crystal; symmetry; case; functional; remark; volume [Å³ per atom]; expt.
La2TiN2S2; No. 187; -; PET-MAD-S 1.6 (machine-learned potential); -; 19.1; -
ordered Zr0.5Ti0.5Ge0.5Si0.5Se4; No. 119; at p = 10 GPa; PW91; -; 23.9; -
MgNd; P4/mmm; -1% biaxial strain in the (001) plane; PBEsol; doubtful: the cell may not be fully relaxed; 28.6; unstrained MgNd (Pm-3m): volume = 28.76 Å³/atom (diffraction)
hcp Ir; -; -; PBE; -; 14.6; Ir (Fm-3m): volume = 14.15 Å³/atom (diffraction)
Sn2TaNb3Ge4Sb2; I4mm; -; SevenNet-l3i5 (machine-learned potential); -; 19.1; -
Lu2BiAlO6; No. 87; -; SevenNet-0 (machine-learned potential); -; 12.9; -
SrPbTi2O6; No. 99; at p = 5 GPa; SevenNet-l3i5 (machine-learned potential); -; 12.2; -
MgCuO2; No. 187; -; PET-OMat-S (machine-learned potential); -; 11.2; -
Hf2ZrC3; Cmcm; -1.6% biaxial strain in the (001) plane; PET-OMat-S (machine-learned potential); -; 12.4; -
Y3Mn3Ga; No. 63; -; PBE; -; 20.6; -
ordered In0.25Ga0.25Al0.5P; No. 8; biaxially strained by -3% in the (001) plane; PBEsol; -; 20.8; -
K2TaBiO6; No. 225; -; r²SCAN; -; 13.5; -
SiC; No. 194; -; PBE+D3(BJ); -; 15.9; SiC (R3m): volume = 10.33 Å³/atom (diffraction)
SrPbZr2O6; No. 121; biaxially strained by -1.5% in the (001) plane; PBEsol; -; 13.5; -
NaY2Zn8In; Pmm2; -0.8% uniaxial strain along [001]; PBE; -; 19.4; -
VFe3N; P4/mmm; -; MACE-MPA-0 (machine-learned potential); -; 10.9; -
VNiSi; F-43m; -; PET-OMat-S (machine-learned potential); -; 13.6; -
TlSe-type InTlTe2; -; -; PET-MAD-S 1.6 (machine-learned potential); -; 31.9; volume = 32.28 Å³/atom (diffraction)
WPO5; Pnma; -1% uniaxial strain along [010]; PET-OMAD-S (machine-learned potential); -; 14.1; unstrained WPO5 (Pna21): volume = 13.67 Å³/atom (diffraction)
L12 AuAg3; No. 221; -; PBE; -; 17.8; -
2H-AgGaO2; No. 194; -; PBE; -; 12.5; AgGaO2 (Pna21): volume = 13.59 Å³/atom (293 K, diffraction)
Ba3MgP2O; P4/mmm; -; SevenNet-l3i5 (machine-learned potential); -; 32.7; -
Mg2TiMnO6; No. 123; -; PBE; not the ground state; 10.8; -
cubic BaTiO3; No. 221; -; PBE+U; -; 13.2; volume = 12.86 Å³/atom (diffraction)
AlB4N5; No. 8; at p = 4 GPa; rev-vdW-DF2; -; 8.6; -
TaMoS2Te2; No. 187; -1.6% uniaxial deformation along [0001]; vdW-DF-cx; -; 21.3; -
YSc6N7; No. 12; biaxially strained by +2% in the (010) plane; PBEsol; -; 12.0; -
PbSi3C2Ge2; P3m1; at 15 GPa; PBEsol; -; 14.3; -
HfScW2Mo2; No. 44; -; PBEsol; -; 17.7; -
rutile GeO2; -; -; PBE; -; 9.7; volume = 9.21 Å³/atom (diffraction)
Fe3Se4; No. 12; -; PBEsol; -; 15.4; volume = 17.70 Å³/atom (diffraction)
PtTa4C4Sn; P3m1; -; MACE-MPA-0 (machine-learned potential); -; 15.7; -